DFT results

ZrTiPd2Si4 (Pm), +1% biaxial strain in the (100) plane
functional: r2SCAN
atomic volume: 15.9 Å3/atom

cubic AlF$_{3}$
functional: PBEsol
remark: without LO-TO splitting
highest optical phonon frequency at Γ: 661 1/cm

AlNi (R$\bar{3}$m, #166), ε$_{biax}$ = +4.5% in the (0001) plane
functional: PBEsol
N(E) within ~0.2 eV of E$_{F}$: 0.386 states/eV per atom
mean carrier speed at the Fermi energy: 6.658 10⁵ m/s
energy relative to the unstrained structure: 38.47 meV atom⁻¹
average in-plane stress (tensile positive): 10.44 GPa

Rh2O3 (R-3c), +1.5% biaxial strain in the (10-10) plane
functional: revTPSS
electron effective mass: 2.34 m0

hexagonal DyCr6Ge6 (P6/mmm)
functional: PBE
heat of formation: -0.19 eV per atom

MgO$_{3}$Sn$_{2}$, sheet
functional: PBE
a: 5.517 Å
unit-cell parameter b: 16.56 Å
avg. NN distance r$_{NN}$: 2.124 Å
thickness t measured between outermost atomic centres: 2.266 Å

GaPO4 (I-4), +3.6% uniaxial strain along [110]
functional: r2SCAN
atomic volume: 15.3 Å3/atom
measured: unstrained GaPO4 (P3121): volume 12.60 Å³/atom (173 K, diffraction)

AlBiO$_{6}$Sn$_{2}$ (Fm$\bar{3}$m, #225)
functional: SevenNet-l3i5 (machine-learned potential)
lowest q = 0 optical phonon frequency ν$_{opt}$ (minus sign if imaginary): -219.6 1/cm

cubic diamond (C)
functional: PBEsol
calculated minimum vertical band gap: 5.570 eV
measured: smallest direct gap 7.02 eV (diamond, single crystal, 295 K, type IIb, optical)

Co$_{2}$GeSi (P2$_{1}$/m, #11)
functional: PBEsol
net spin moment: 0.10 μ_B/atom

PbSi$_{11}$ (P3m1, #156)
functional: GFN1-xTB (tight binding)
atomic volume: 23.4 Å3/atom

RuAl2 (I4/mmm), +1% biaxial strain in the (001) plane, other dimensions held
functional: PBEsol
lowest q = 0 optical phonon frequency ν$_{opt}$ (minus sign if imaginary): 243.1 1/cm